DFT results

- SrAg2Te2 (strontium silver telluride) (P-3m1, No. 164): WC atomic volume 27.9 A^3/atom
- ordered Zr0.5Ti0.5TaSi (P4mm, No. 99): PET-OMat-S (machine-learned potential) atomic volume 17.6 A^3/atom
- ordered Sn0.25Ge0.75Te2 (P-4, No. 81): GGA-PBEsol atomic volume 33.1 A^3/atom
- Lu3S2 (lutetium sulfide) (R-3m, No. 166): r2SCAN meta-GGA atomic volume 22.0 A^3/atom
- CuGeP2 (I-42d, No. 122), under biaxial strain of +2% in the (001) plane: HSE12 atomic volume 19.0 A^3/atom
- SnPb5Si2 (tin lead silicide) (I-4, No. 82): GGA-PBEsol atomic volume 34.2 A^3/atom
- SnCd4Se4Te (R3m): r2SCAN+rVV10 (remark: doubtful: two programs disagree under rVV10) atomic volume 24.3 A^3/atom
- Ag2NiO2 (silver nickel oxide) (R-3m, No. 166): GGA-PBEsol atomic volume 11.7 A^3/atom; vs expt.: volume 11.82 Å³/atom (diffraction)
- RbGeSbBr6 (P312, No. 149), +2% strain applied along the [0001] axis: GGA-PBEsol atomic volume 37.9 A^3/atom
- quaternary Heusler MnCoNiSn (F-43m, No. 216): HISS atomic volume 14.2 A^3/atom
- Cu-Ag compound Cu5Ag (P2/m, No. 10): EAM (force field) atomic volume 13.0 A^3/atom
- B2AsN (P-4m2, No. 115), P = 8 GPa: GGA-PBEsol atomic volume 9.1 A^3/atom
- paraelectric BaAl2O4: HSE06 hybrid DFT atomic volume 14.9 A^3/atom; vs expt.: volume 14.88 Å³/atom (diffraction)
- Y3GaO6 (yttrium gallium oxide) (Cmc2_1, No. 36), P = 8 GPa: r2SCAN meta-GGA atomic volume 12.6 A^3/atom
- YScIn2N4 (yttrium scandium indium nitride) (P2/m, No. 10): mBEEF atomic volume 12.8 A^3/atom
- MgCd2Zn4O7 (magnesium cadmium zinc oxide) (Cm, No. 8), under biaxial strain of -1% in the (001) plane: PBE0 atomic volume 10.6 A^3/atom
- Mg-Rh-Ni compound Mg4RhNi (I422, No. 97): optB86b-vdW atomic volume 17.7 A^3/atom
- Ge2BiInTe5 (Cm, No. 8): MACE-MPA-0 (machine-learned potential) atomic volume 33.3 A^3/atom
- In3SbSe2 (Fmmm, No. 69): HISS+SOC atomic volume 25.8 A^3/atom
- A15 Nb3Sn, +1% strain applied along the [111] axis: HSE06 hybrid DFT atomic volume 18.4 A^3/atom; vs expt.: unstrained Nb3Sn (Pm-3n): volume 18.49 Å³/atom (diffraction)
- AgInTe2 (silver indium telluride) (R3m, No. 160): vdW-DF-cx atomic volume 33.7 A^3/atom; vs expt.: AgInTe2 (I-42d): volume 33.02 Å³/atom (diffraction)
- TiSiC2 (R3m, No. 160): SOGGA atomic volume 11.5 A^3/atom
- GaAl3AsBi3 (P3m1): DFT-LDA atomic volume 28.6 A^3/atom
- CsRbZnTe (cesium rubidium zinc telluride) (F-43m, No. 216): PET-OMat-S (machine-learned potential) atomic volume 44.0 A^3/atom